Computed values

Within r²SCAN, the (111) surface of Mg2Ir6B (Fm-3m) is found to have a vacuum work function of 4.92 eV. GaInO₂(011) (Ima2, #46) was studied in r²SCAN, where its γ_surf equals 0.62 J/m². SnSc₂Te₄ (C2/m, #12) was studied in HSE06 with spin-orbit coupling, where its E_inv (HSE06, negative for inverted bands) equals 0.99 eV, its E_g (HSE06+SOC) equals 0.17 eV and its topological gap (HSE06) equals 0.00 eV. Within r2SCAN+rVV10, Ca3Se2S (Cc) is found to have a shear modulus of 6 GPa and an elastic modulus (E) of 16 GPa. CuNiSb₂ (P3̄m1, #164) was studied in r2SCAN, for the best-conducting or the mean polarisation, where its lowest plasmon excitation energy (polarization-averaged or polarized along the best-conducting direction) equals 16.44 eV. Within r²SCAN, skutterudite Rh₂Ge₃Se₃ (temperature: 600, carriers: holes, doping: 19) is found to have a thermoelectric power factor (PF) anisotropy ratio, best/worst axis, with hole doping optimized for the best axis (AMSET, T = 600 K) of 1.0, a ZT_max (p-type, T = 600 K, κ_ph assumed) of 0.45, a hole deformation potential of 2.9 eV, an electronic contribution to the dielectric constant as entered in AMSET of 16.0, a DC dielectric constant specified in the AMSET settings of 22.0 and an effective POP energy of 26 meV. indium sulfoiodide(201̄) (P2₁/c, #14) was studied in r²SCAN, where its γ_surf equals 0.11 J/m². Within Meep, on r2SCAN with the gap of HSE06, cubic spinel zinc gallate is found to have a WGP extinction ratio at 248 nm of 3.1 dB and a TM transmittance of the wire-grid polarizer at 248 nm of 87 %. Within GGA-PBEsol, Na2PdP (Cmcm) is found to have an atomic volume of 20.0 Å3/atom. Within AMSET (on r2SCAN's bands), Ag₅YSr₂Se₆ (C2/m, #12) is found to have a μ_e in the photodiode of 39.0 cm² V⁻¹ s⁻¹ and a photodiode hole mobility μ_h of 13.3 cm² V⁻¹ s⁻¹. Within G0W0 from r2SCAN, Ga₃K₂ (I4/mmm, #139) (start: r²SCAN) is found to have a smallest vertical quasi-particle gap at the G₀W₀ level with an r²SCAN reference of 1.00 eV and a ΔE_g (direct minus fundamental, G0W0 from r²SCAN) of 0.12 eV. Within HSE, Gd2ZrO5 (Pnma) (temperature: 300) (remark: without scattering by spins) is found to have a largest principal value of the lattice thermal conductivity tensor at 300 K (HSE06, phonon BTE) of 7.01 W/mK, an average isotopically pure lattice thermal conductivity at 300 K (BTE, HSE06) of 4.88 W/mK, a κ_lat (a axis, 300 K, HSE06 BTE) of 3.72 W/mK, a κ_lat along the b axis at 300 K from the phonon Boltzmann equation in HSE06 of 7.01 W/mK and a lattice thermal cond. κ_latt ∥ c (T = 300 K, HSE06, Boltzmann eq.) of 3.82 W/mK. Within r²SCAN, rubidium ozonide (P2₁/c, #14) is found to have a bulk modulus B_0 of 19 GPa. In₃Cu₂Y₃ (P6̄2m, #189) was studied in r²SCAN, where its formation energy per atom equals -0.48 eV/atom. GaLa₃OS₅ (Pnma, #62) was studied in r²SCAN, where its r2SCAN-calculated ε_inf equals 6.41. Within r²SCAN, the (311) surface of Ni2TiIn (Fm-3m) (no spin) is found to have a γ_surf of 1.98 J/m². Within r²SCAN, WTa₃(112) (Immm, #71) is found to have a γ_surf of 2.81 J/m². Fe2Ni9Sb (P-3m1) was studied in r²SCAN, where its atomic volume equals 11.5 Å3/atom. Within AMSET without the carriers' screening of phonons (r2SCAN's bands fitted to HSE06's, with spin-orbit coupling), Cu2CdSiSe3S (Cm) is found to have a μ_e (AMSET, 600 K) of 151 cm² V⁻¹ s⁻¹, an n-type PF_max at 600 K calculated with AMSET of 5.6 μW/(cm K²), an AMSET-predicted Seebeck coefficient α at 600 K for 10¹⁹ cm⁻³ electron doping of -174 uV/K, a peak n-type ZT at 600 K with an assumed lattice thermal conductivity of 0.27, an electron mobility μ_e at 600 K along the second-highest-mobility axis (AMSET) of 155 cm² V⁻¹ s⁻¹ and an electron POP scattering rate at 600 K (undoped crystal) of 60.4 per ps. Within r2SCAN, for the best-conducting or the mean polarisation, Sc6FeSb2 (P-62m) (remark: above a zero of ε1 at 0.47 eV that is too damped to count) is found to have a lowest plasmon excitation energy (polarization-averaged or polarized along the best-conducting direction) of 14.86 eV. Within HSE, Au₂Sc₇Te₂ (Imm2, #44) is found to have a formation energy per atom of -0.83 eV/atom. Within strained cells' levels (r2SCAN, without spin-orbit coupling), lapieite (NiCuSbS₃) is found to have an electron deformation potential of 1.6 eV. BeTe (F-43m) (temperature: 300, mass of: Be, mass: 40.0) was studied in Boltzmann equation in the hybrid HSE06, with Be's mass set to 40, where its HSE06 Boltzmann-transport mean phonon thermal conductivity at 300 K with mass substitution on one element equals 56.18 W/mK, its largest principal value of the HSE06 BTE lattice thermal conductivity tensor at 300 K after mass substitution on one element equals 56.18 W/mK, its HSE06 Boltzmann-transport lattice thermal conductivity κ_l along the poorest-conducting direction at 300 K after mass substitution on one element equals 56.18 W/mK, its ratio of maximum to minimum directional lattice thermal conductivity at 300 K from the Boltzmann transport equation with HSE06 and a modified atomic mass for one element equals 1.00, its directionally averaged lattice thermal conductivity of the isotopically pure crystal at 300 K from the Boltzmann transport equation using HSE06, with an altered atomic mass for one element equals 62.01 W/mK and its HSE06-BTE average phonon linewidth normalized by frequency at 300 K with mass substitution on one element equals 0.40 %. LaCaGe₃ (Cmcm, #63) was studied in r²SCAN, where its intermediate principal plasma energy normalized to the largest equals 0.68, its solar absorptivity of a planar surface equals 48 %, its daylight transmittance at a film thickness of 200 nm equals 0.00 %, its plasmonic FOM (−Re ε/Im ε) at 555 nm equals 0.00, its reflectance R at λ = 555 nm equals 43 % and its difference in reflectivity between polarization directions at a wavelength of 555 nm equals 25 points. BaLiP (P6₃/mmc, #194) was studied in PBEsol, with the gap widened to HSE06's, where its high-frequency dielectric constant with the band gap corrected to the HSE06 value equals 7.4 and its static dielectric constant with the band gap corrected to the HSE06 value equals 32.6. chromium trifluoride (R3̄c, #167) was studied in Boltzmann equation in r2SCAN+U, where its mode-averaged phonon linewidth normalized by frequency at 300 K in r2SCAN with a Hubbard U correction equals 1.1 %. Within r2SCAN, of the electrons alone, at long wavelengths, SrCaLaBiO6 (Pc) is found to have an optical birefringence of 0.036 and a n of 2.040. Pd₆Si(113) (Cmcm, #63) was studied in r²SCAN, where its vacuum work function equals 4.90 eV. TcZr₄ (I4/m, #87) was studied in r²SCAN, where its atomic volume equals 21.1 Å3/atom. Within r²SCAN, cadmium selenide (P3₂21, #154) is found to have a bulk modulus B_0 of 32 GPa. Experimentally, CdSe (wurtzite, P63mc) has a bulk modulus of 53 GPa. Within r²SCAN, Ca2MgBi2 (Cmc21) is found to have an atomic volume of 31.7 Å3/atom. Within r²SCAN, ScBi₁₂O₂₀ (I23, #197) is found to have a mass density of 9.07 g/cm^3, a formation energy ΔE_cp relative to the most competing phases of 47 meV/atom, an E_coh of 4.09 eV/atom and an electronic density of states at the Fermi level N(E_F) of 0.35 per eV per atom.